Simulation summary

We ran PBEsol on nickeline (nickel monoarsenide) (P6_3/mmc) and found that its a-axis lattice constant is 3.602 angstrom, its lattice parameter c is 4.943 angstrom, its crystallographic density Dx is 7.989 g/cc and its average nearest-neighbor distance is 2.419 angstrom. Experiment gives it a = 3.61, c = 5.03 Å (NiAs type, composition may deviate from nominal) and a density of 7.776 g/cm³ (niccolite, 298 K, X-ray diffraction). We ran LDA on hcp zinc metal (10 GPa) and found that its average volume per atom is 12 Å³ per atom. Experiment gives Zn (P63/mmc) at ambient pressure a volume of 15.21 Å³/atom (diffraction). When ordered Ga0.5Al0.5P (P-4m2) is calculated with PBEsol, the single-crystal elastic constant C13 is 63.09 GPa, the single-crystal elastic constant C33 is 131.1 GPa, the single-crystal elastic constant C44 is 62.86 GPa, the ν (Hill average) is 0.259, the empirical-model Hv is 7.426 GPa and the speed of sound (longitudinal, polycrystalline) is 6.829 km/s. We ran PBEsol on ScCuSn (F-43m) and found that its formation energy is -0.6 eV per atom. We ran GFN1-xTB (tight binding) on anatase TiO2 (I41/amd) (-1% biaxial strain in the (001) plane) and found that its average volume per atom is 10 Å³ per atom. Experiment gives unstrained TiO2 (I41/amd) a volume of 11.35 Å³/atom (298 K, diffraction). When antifluorite disodium oxide is calculated with LDA, the average volume per atom is 13 Å³ per atom. As measured, Na2O (Fm-3m) has a volume of 14.25 Å³/atom (diffraction). When aluminium hydride (R-3c) (biaxial ε∥ = -1%, (10-10) plane) is calculated with r²SCAN, the average volume per atom is 8 Å³ per atom. Measurements on unstrained AlH3 (Pnnm) find a volume of 9.52 Å³/atom (293 K, diffraction). When RuWTiC (P6_3mc) is calculated with r²SCAN, the density of states N(E) averaged over approximately EF ± 0.2 eV is 0.621 states/eV per atom. When AlBP2 (P3m1) (biaxial ε∥ = +0.5%, (11-20) plane) is calculated with PET-OMat-S (machine-learned potential), the strain-induced change in total energy is 0.653 meV per atom and the mean in-plane stress σ∥ (positive = tensile) is 1.301 GPa. We ran PBEsol on VWN (P4/nmm) and found that its single-crystal elastic constant C33 is 529.2 GPa, its single-crystal elastic constant C44 is 116.1 GPa, its polarization-averaged intraband plasma energy is 6.395 eV, its in-plane Drude plasma frequency is 7.630 eV, its Drude plasma energy ħω_p along the c axis is 2.501 eV and its bulk resistivity × MFP, directional mean is 8.276 10⁻¹⁶ Ω m². When CuSc (Pm-3m) (in the unit cell of YCu) is calculated with AM05, the density of states N(E) averaged over approximately EF ± 0.2 eV is 0.804 states/eV per atom and the mean carrier speed at the Fermi energy is 4.341 10⁵ m/s. We ran PBEsol+D3 on hexagonal GaInO3 (3 GPa) and found that its calculated minimum direct energy gap is 1.805 eV. Experiment gives GaInO3 (β-Ga2O3 type, C2/m) at ambient pressure a band gap of 3.3 eV (approximate). When indium(III) phosphide (uniaxial strain ∥ [001]: +0.75%) is calculated with PET-MAD-S 1.6 (machine-learned potential), the strain-induced change in total energy is 0.276 meV per atom and the tension-positive uniaxial stress is 0.425 GPa. When TaWN (P3m1) is calculated with r²SCAN, the bulk resistivity × MFP, directional mean is 6.478 10⁻¹⁶ Ω m², the ρλ figure of merit for basal-plane transport is 7.035 10⁻¹⁶ Ω m², the ρ0 × λ (∥ c) is 5.592 10⁻¹⁶ Ω m², the ν (Hill average) is 0.421, the speed of sound (longitudinal, polycrystalline) is 4.861 km/s and the transverse elastic wave velocity in the polycrystal is 1.796 km/s. When PbBe2P2 (P-3m1) is calculated with r²SCAN, the crystallographic density Dx is 5.566 g/cc, the average nearest-neighbor distance is 2.394 angstrom, the a-axis lattice constant is 3.741 angstrom, the lattice parameter c is 7.070 angstrom and the mean distance d_avg of the 6 nearest atoms from the Pb site is 3.018 angstrom. We ran HSE06@PBE on boron nitride (F-43m) (uniaxial strain ∥ [110]: +3%) and found that its calculated minimum direct energy gap is 10.04 eV. In the lab, BN (hexagonal layered, P63/mmc) shows a smallest direct gap of 6.36 eV (film, 300 K, photocurrent excitation spectroscopy).